DFT results

formula & space group & case & functional & remark & result & experiment \\
\hline
Co3NiCu4 & P3m1 & Mn substituting for Co (site 1 of 3), 8.33% Mn & DFT (PBEsol) & - & electronic DOS in a window of about ±0.4 eV centered on the Fermi energy 0.930 states/eV per atom; spin polarization P close to the Fermi level -51.37 %; net spin magnetisation per cell 21.52 Bohr magnetons; largest local magnetic moment (spin contribution) 2.853 Bohr magnetons & - \\
Hf3Ti2S10 & No. 12 & - & PET-MAD-S 1.6+D3(BJ) (machine-learned potential) & - & lowest ω_opt(Γ) (< 0 if imaginary) 42.72 cm⁻¹ & - \\
CaZnAs (110) & No. 12 & 11.6-Å-thick slab & DFT (PBEsol) & - & ionisation energy 3.2 eV & - \\
Ta3Ti2VC6 & No. 2 & W replacing Ta (site 2 of 2), 1 out of 6 & SCAN+rVV10 & - & electronic DOS in a window of about ±0.4 eV centered on the Fermi energy 0.350 states/eV per atom & - \\
Pb4SeTe3 & No. 6 & neutral vacant Se site, 32-site supercell & hybrid DFT (HSE06) & - & calculated widest DOS gap near the Fermi level EF 0.613 eV; calculated HOMO-LUMO gap 0.613 eV & - \\
Ba3SiO5 & I4/mcm & - & hybrid DFT (HSE06) & - & lattice constant a 7.302 angstrom; lattice parameter c 11.25 angstrom & a = 7.302, c = 11.218 Å (diffraction) \\
ZrPd2Sb (10-10) & No. 194 & 3.8-Å-thick slab & DFT (r2SCAN) & - & ⟨dNN⟩ 2.719 angstrom; geometric slab thickness excluding atomic radii 3.314 angstrom; minimum atomic pair distance r_min 2.699 angstrom & - \\
AuInSn (110) & No. 216 & 4.7-Å-thick slab & DFT (LDA) & doubtful & electronic DOS in a window of about ±0.2 eV centered on the Fermi energy 0.581 states/eV per atom & - \\
trirutile NiTa2O6 & - & - & hybrid DFT (HSE06) & - & largest local magnetic moment (spin contribution) 1.758 Bohr magnetons & ordered moment 1.6 μB (for Ni, 1.5 K, neutron powder diffraction) \\
Cd6S4SeTe & No. 1 & Al replacing Cd (next to 2 S, 1 Se and 1 Te), 1 out of 12 & DFT (PBEsol) & - & ΔE_sub 0.2 eV & - \\
La2ScInO6 & P21/c & (010) surface, 8.5 Å film & hybrid DFT (HSE06) & - & ionisation energy 6.5 eV & - \\
Ba6Ni2SiO7 & No. 1 & small pair separation & hybrid DFT (HSE06) & - & calculated widest DOS gap near the Fermi level EF 1.504 eV; calculated HOMO-LUMO gap 1.504 eV; net spin magnetisation per cell 6 Bohr magnetons; largest local magnetic moment (spin contribution) 1.553 Bohr magnetons; pair interaction energy (negative = attractive) -2.875 eV & - \\
CoAu2Zn5 (100) & No. 139 & 5.9-Å-thick slab & hybrid DFT (HSE06) & - & electronic DOS in a window of about ±0.2 eV centered on the Fermi energy 0.274 states/eV per atom & - \\
zinc-blende MgSe & - & Rh replacing Mg, x_Rh = 6.25% & PBEsol+DMFT & - & largest long-lived d-shell local moment in the paramagnetic state 2.357 Bohr magnetons; largest instantaneous d-electron local moment 2.458 Bohr magnetons & - \\
Zr2TaC2N (11-20) & No. 156 & 4.8-Å-thick slab & DFT (r2SCAN) & - & work function Φ 3.4 eV & - \\
AgAl3 & P4/nmm & - & DFT (PBEsol) & - & electronic DOS in a window of about ±0.2 eV centered on the Fermi energy 0.349 states/eV per atom & - \\
CdHgS2 & No. 156 & Cl replacing S (next to 4 Cd), 1 out of 16 & hybrid DFT (HSE06) & doubtful: it includes the strain energy of another functional's geometry & ΔE_sub 0.5 eV & - \\
SiGe & P-6m2 & (0001) surface, 19.3 Å film, hydrogen-capped & DFT (LDA) & - & electron affinity (EA) 3.9 eV & - \\
CoVO4 & No. 12 & Ti replacing vanadium, 1 out of 6 & hybrid DFT (HSE06) & doubtful & calculated widest DOS gap near the Fermi level EF 2.177 eV & - \\
MoAl5 & P6322 & W substituting for Mo, 1 in 6 & DFT (r2SCAN) & - & ΔE_sub 0.5 eV & - \\
Bi3TaO7 & No. 20 & neutral O self-interstitial, 44-site supercell & DFT (r2SCAN) & - & greatest distance moved by any host atom 0.956 angstrom & - \\
Nb2Ir2GaSb & No. 122 & - & DFT (PBEsol) & - & GH 74.92 GPa; VRH Young's modulus 199.0 GPa; elastic stiffness coefficient c11 277.2 GPa; elastic stiffness coefficient c12 151.9 GPa; elastic stiffness coefficient c13 151.5 GPa; elastic stiffness coefficient c33 273.6 GPa & - \\
Ga3Al2P4As & Cm & - & B3LYP & - & calculated energy band gap 2.4 eV & - \\
BaMgAu2Al2 (11-20) & No. 164 & 4.5-Å-thick slab & mBEEF & doubtful: it includes the strain energy of another functional's geometry & surface energy 0.8 J/m^2 & - \\
Rb5Cl4I (100) & No. 12 & 20.5-Å-thick slab & vdW-DF2 & - & calculated lowest direct bandgap 2.710 eV & - \\
RuGa2 & Fddd & (001) surface, 8.7 Å film & DFT (r2SCAN) & - & ⟨dNN⟩ 2.551 angstrom; geometric slab thickness excluding atomic radii 6.689 angstrom; minimum atomic pair distance r_min 2.493 angstrom & - \\
Pt2CuAl & No. 123 & Sc replacing Pt, 1 out of 16 & GAM & - & ΔE_sub 0.8 eV & - \\
Pt4PdZn5 (101) & No. 123 & 11.2-Å-thick slab & MVS & - & electronic DOS in a window of about ±0.2 eV centered on the Fermi energy 0.276 states/eV per atom & - \\
MgAl2GeN4 & No. 121 & neutral vacant Al site, 40-site supercell & optB86b-vdW & - & net spin magnetisation per cell 3 Bohr magnetons; largest local magnetic moment (spin contribution) 0.418 Bohr magnetons & - \\
In5Al3As4Sb4 & No. 160 & Te replacing Sb (site 4 of 4), 1 out of 12 & MACE-MPA-0 (machine-learned potential) & - & ΔE_sub -0.1 eV & - \\
ZrTiS4 & No. 10 & 2D slab, 2-layer & rev-vdW-DF2 & - & electron affinity (EA) 5.9 eV & - \\
PdPt9Al6 & Cm & close pair & hybrid DFT (HSE06) & doubtful: it includes the strain energy of another functional's geometry & pair interaction energy (negative = attractive) 0.005 eV & - \\